DFT results

revTPSS predicts that Ge1 Pb3 Sn2 in Imm2 (+3% shear, axes [100] and [010]) has a density of states within about 0.2 eV of the Fermi energy of 0.249 states/eV per atom.
r²SCAN predicts that Nb1 Pt1 Te4 in C2/m has a density of states within about 0.2 eV of the Fermi energy of 0.608 states/eV per atom.
PBEsol predicts that K2NiF4-type Ba2RuO4 (-2% strain applied along the [100] axis) has a density of states within about 0.2 eV of the Fermi energy of 0.526 states/eV per atom, a strain-induced change in total energy of 1.773 meV atom⁻¹ and a longitudinal stress in uniaxial tension (+) or compression (−) of -2.281 GPa.
PW91 predicts that MgCdGe in I-4m2 has a density of states within about 0.2 eV of the Fermi energy of 0.465 states/eV per atom and an average electron speed at the Fermi level of 8.460 10⁵ m/s.
r²SCAN gives Ag2 In1 Ni1 in P3m1 a density of states within about 0.2 eV of the Fermi energy of 0.505 states/eV per atom and an average electron speed at the Fermi level of 5.767 10⁵ m/s.
r²SCAN gives WGe2 in I4/mmm (+1.5% uniaxial strain along [001], other dimensions held) a density of states within about 0.2 eV of the Fermi energy of 0.252 states/eV per atom and an average electron speed at the Fermi level of 4.768 10⁵ m/s.
PBE predicts that Mo3 W4 in C2/m (+1.5% strain applied along the [001] axis) has a density of states within about 0.2 eV of the Fermi energy of 0.530 states/eV per atom.
WC predicts that S1 Se1 W1 in P3m1 has a density of states within about 0.2 eV of the Fermi energy of 0.372 states/eV per atom and an average electron speed at the Fermi level of 3.754 10⁵ m/s.
r²SCAN predicts that ordered PbGe0.25Sn0.75 in P2 has a density of states within about 0.2 eV of the Fermi energy of 0.153 states/eV per atom.
WC+SOC predicts that face-centered cubic Co has a density of states within about 0.2 eV of the Fermi energy of 1.198 states/eV per atom, an average electron speed at the Fermi level of 3.545 10⁵ m/s and a largest local magnetic moment (spin contribution) of 1.660 μ_B. As measured, Co (cubic close-packed (fcc), nanocrystalline, Fm-3m) has an ordered moment of 1.8 μB (film, 21.6 nm, for Co, 300 K, SQUID magnetometry).
PBEsol gives ordered Zr0.25Ti0.75Si0.5Ge0.5 in Pmmm a density of states within about 0.2 eV of the Fermi energy of 0.564 states/eV per atom.
r²SCAN+rVV10 predicts that Fe1 S1 in P63/mmc has a density of states within about 0.2 eV of the Fermi energy of 0.777 states/eV per atom and an average electron speed at the Fermi level of 2.936 10⁵ m/s.